Computed values

yttrium lutetium oxide YLuO3 [P-3m1], under biaxial strain of +1% in the (0001) plane, other dimensions fixed by PBEsol (remark: doubtful) -> E_strained − E_unstrained 3.038 meV per atom
Fe5Co2 intermetallic [Fmmm], +2.4% isotropic strain within the (001) plane by PBE -> unit cell dimension a 2.905 Å, b-axis lattice constant 4.126 Å, cell length c 27.65 Å, calculated density 7.958 g/cm³, mean nearest-neighbour distance 2.449 Å, shortest Fe–neighbor distance in the first coordination shell 2.444 Å
ordered SrTi0.5Hf0.5O3 [P4mm] by MACE-MPA-0 (machine-learned potential) -> bulk modulus B_0 135 GPa
VCl2I2 [Cmmm], at the lattice parameters of TaCl2I2 by LDA -> net magnetic moment μ 0.2 μ_B/atom
ScCdInO4 [R3m], +2.4% biaxial strain in the (0001) plane by SevenNet-l3i5+D3(BJ) (machine-learned potential) -> average volume per atom 14 Å³/atom
CsGa7 intermetallic [R-3m], ε_[0001] = +2%, uniaxial by WC -> density of electronic states g(E) within roughly 0.4 eV on either side of the Fermi level 0.210 states/eV per atom
rubidium scandium titanium oxide RbScTiO4 [I4mm] by BLYP -> directional harmonic mean hole mass ⟨1/m_h*⟩⁻¹ 4.180 m₀
Mg2ZrTiO6 [Fm-3m] by vdW-DF (remark: doubtful) -> directional harmonic mean hole mass ⟨1/m_h*⟩⁻¹ 1.606 m₀
Ag2NiSn intermetallic [P4/nmm] by PBE (remark: doubtful: it includes the strain energy of another functional's geometry) -> formation energy per atom 0.0 eV/atom
IrPdNi2Si2Ge2 [Pm], -0.75% biaxial strain in the (001) plane by PET-OMat-S (machine-learned potential) -> average volume per atom 14 Å³/atom
ordered Ge0.5Si0.5O2 [P2_1/c], +1% [010] uniaxial strain, lateral dimensions fixed by HSE06@PBE -> calculated direct band gap 4.844 eV
NiCuAl3 intermetallic [P3m1] by PET-OMat-S (machine-learned potential) (remark: without LO-TO splitting) -> top zone-centre optical mode 373 cm^-1
Sn3SiSe8 [P-3m1] by LAK -> calculated direct band gap 1.241 eV
AlTi4GeC2 [P-6m2], -1.2% isotropic strain within the (0001) plane by PBE -> calculated band gap 0.0 eV
CsCl-type TlBr by optB88-vdW -> average volume per atom 32 Å³/atom [experiment: volume 31.52 Å³/atom (diffraction)]
lithium niobium bismuth oxide Li2NbBiO6 [R3], +4.5% isotropic strain within the (0001) plane by r2SCAN -> calculated band gap 1.6 eV
TiGa2 intermetallic [P6/mmm] by SCAN -> average volume per atom 15 Å³/atom
lutetium tungsten arsenide LuWAs3 [R-3c] by WC -> density of electronic states g(E) within roughly 0.2 eV on either side of the Fermi level 0.627 states/eV per atom
Si2GeO6 [C222], under biaxial strain of +2% in the (010) plane, other dimensions fixed by LDA (remark: doubtful) -> directional harmonic mean hole mass ⟨1/m_h*⟩⁻¹ 2.853 m₀
NbMoAl10 intermetallic [R-3], -3% [0001] uniaxial strain, lateral dimensions fixed by PBEsol -> mean nearest-neighbour distance 2.664 Å, shortest Al–neighbor distance in the first coordination shell 2.657 Å, maximum first-shell Al–neighbour separation r_max 2.960 Å
indium nitride InN [P6_3/mmc] by rev-vdW-DF2 -> formation energy per atom 0.3 eV/atom [experiment: InN (P63mc): formation enthalpy -17 kJ/mol (298 K, Barin thermochemical tables)]
ordered ZrSe1.5S0.5, atomically thin sheet, biaxial in-plane strain ε = -1.5% by PBEsol -> electron affinity (EA) 5.3 eV
SnSSe [Cm] by PBE+D3(BJ) -> relative energy vs. the Cm ordering with 50% heteroatomic pairs 4.733 meV per atom
rock-salt ScN [Fm-3m] by vdW-DF-cx -> polycrystalline shear modulus in the Voigt-Reuss-Hill approximation 165.4 GPa, aggregate Young's modulus Y (VRH) 391.5 GPa, second-order elastic constant C11 422.0 GPa, second-order elastic constant C12 97.88 GPa, second-order elastic constant C44 167.7 GPa, Poisson's ratio (Hill) 0.183
ordered Sn0.5Ge0.5Se0.75Te0.25 [Pm], ε_[010] = +0.8%, uniaxial by rev-vdW-DF2 -> directional harmonic mean hole mass ⟨1/m_h*⟩⁻¹ 0.233 m₀, E_strained − E_unstrained 0.188 meV per atom, uniaxial stress (tension positive) 0.377 GPa
GeSe, atomically thin sheet, biaxial in-plane strain ε = +1.5% by PBE -> electron affinity (EA) 3.5 eV
ordered Ge0.5Si2.5N4 [R-3m], -0.75% isotropic strain within the (0001) plane by PBEsol -> lowest Γ-point phonon frequency excluding acoustic modes (imaginary reported as negative) 223.6 cm^-1, mean electronic dielectric constant ε_∞ 5.506, polarization-averaged long-wavelength refractive index 2.347, optical anisotropy Δn (n_e − n_o) 0.039
Sc2TiNbAg4 [Pmm2] by PBEsol -> net magnetic moment μ 0.2 μ_B/atom
BSb, atomically thin sheet, biaxial in-plane strain ε = -1% by PBEsol -> mean nearest-neighbour distance 2.115 Å, geometric thickness (center to center of the outermost atoms) 0.000 Å, shortest Sb–neighbor distance in the first coordination shell 2.115 Å, maximum first-shell Sb–neighbour separation r_max 2.115 Å
cobalt nickel silicide Co3Ni2Si10 [Immm] by MACE-MPA-0 (machine-learned potential) (remark: without LO-TO splitting) -> top zone-centre optical mode 363 cm^-1
AlIn2NSb2 [I-4m2], under biaxial strain of -3% in the (001) plane, other dimensions fixed by PBEsol -> calculated band gap 0.0 eV
indium phosphide InP, -2% isotropic strain within the (001) plane by GFN1-xTB (tight binding) -> E_strained − E_unstrained 5.317 meV per atom, ⟨σ_∥⟩ (tension positive) -1.624 GPa